Within optB86b-vdW, ordered Cd₀.₂₅Hg₀.₇₅O (Pm) ((010)-plane biaxial strain: +2%) is found to have a mean atomic volume of 15.9 Å^3/atom.
SrPdPt₃Ag (R3m) was studied in PET-OMAD-S (machine-learned potential), where its mean atomic volume equals 18.0 Å^3/atom.
Within DFT-PBEsol, ordered Ga₀.₈Al₀.₂N (I-4) is found to have a mean atomic volume of 11.2 Å^3/atom.
Within DFT-r2SCAN, ordered Ga₀.₄Al₀.₆As (Cm) is found to have a mean atomic volume of 22.8 Å^3/atom.
MgSnSe₂ (R-3m) was studied in MS-B86bl, where its mean atomic volume equals 24.5 Å^3/atom.
Within OFR2, Mg2SiO4 (Fd-3m) is found to have a mean atomic volume of 9.3 Å^3/atom. As measured, it has a volume of 9.36 Å³/atom (diffraction).
Pb₂MgSSe₂ (Imm2) (+0.75% uniaxial deformation along [100]) was studied in TM, where its mean atomic volume equals 25.1 Å^3/atom.
TiSn₃SSe₇ (P3m1) was studied in vdW-DF-cx, where its mean atomic volume equals 24.8 Å^3/atom.
Sr₂CdS₃ (Immm) was studied in TM, where its mean atomic volume equals 24.8 Å^3/atom.
Within DFT (LDA), CsLi₂Sb (Fm-3m) is found to have a mean atomic volume of 25.8 Å^3/atom.
NbBSe (R-3m) was studied in r²SCAN+D3(BJ)-ATM, where its mean atomic volume equals 15.2 Å^3/atom.
Within DFT-r2SCAN, Ti4Cd3 (P6/mmm) (remark: doubtful) is found to have a mean atomic volume of 18.7 Å^3/atom.
ordered AgCl₀.₇₅Br₀.₂₅ (I-42m) was studied in r²SCAN+D3(BJ), where its mean atomic volume equals 27.1 Å^3/atom.
CdZn₃Te₂S₂ (Amm2) was studied in r²SCAN+D3(BJ), where its mean atomic volume equals 24.9 Å^3/atom.
Pd5Ag4 (I4/mmm) was studied in DFT-r2SCAN, where its mean atomic volume equals 15.9 Å^3/atom.
Within DFT-PBEsol, Zr₄InO₂Se (P-6m2) is found to have a mean atomic volume of 16.4 Å^3/atom.